Computed values

WZ indium monophosphide, under biaxial strain of -2% in the (0001) plane
functional: Vashishta (force field)
V/N: 25 Å³/atom
observed: unstrained InP (F-43m): volume = 25.41 Å³/atom (diffraction)

ordered Ba0.5Sr0.5TiO3 in Pmm2, under biaxial strain of -0.5% in the (100) plane
functional: rigid-ion Morse (force field)
remark: doubtful
V/N: 12 Å³/atom

ordered Si0.5Ge0.2Sn0.3 in R3m, under biaxial strain of -1.5% in the (0001) plane
functional: DFT-PBEsol
V/N: 24 Å³/atom

ordered Sn2.5Ge0.5C2 in P3m1
functional: r2SCAN+rVV10
V/N: 18 Å³/atom

LiTiO2 in P4/mmm
functional: LAK
V/N: 9 Å³/atom

TaHfN2 in Imm2
functional: DFT-PBE
V/N: 11 Å³/atom

Al3P2As in P3m1, -0.8% biaxial strain in the (0001) plane
functional: PW91
V/N: 21 Å³/atom

ordered In2.5Ga0.5N2As in P31m
functional: SevenNet-0 (machine-learned potential)
V/N: 19 Å³/atom

InNbP2I2 in P2/m
functional: vdW-DF-C09
V/N: 26 Å³/atom

AlN in F-43m, +0.8% uniaxial strain along [111]
functional: MEAM (force field)
V/N: 10 Å³/atom
observed: unstrained AlN (P63mc): volume = 10.43 Å³/atom (diffraction)

CdHg2S3 in Cm, under biaxial strain of -3% in the (100) plane
functional: Stillinger-Weber (force field)
V/N: 24 Å³/atom

Si3Ge2Sn in Imm2, under biaxial strain of -2.4% in the (001) plane
functional: PET-OMAD-S (machine-learned potential)
V/N: 22 Å³/atom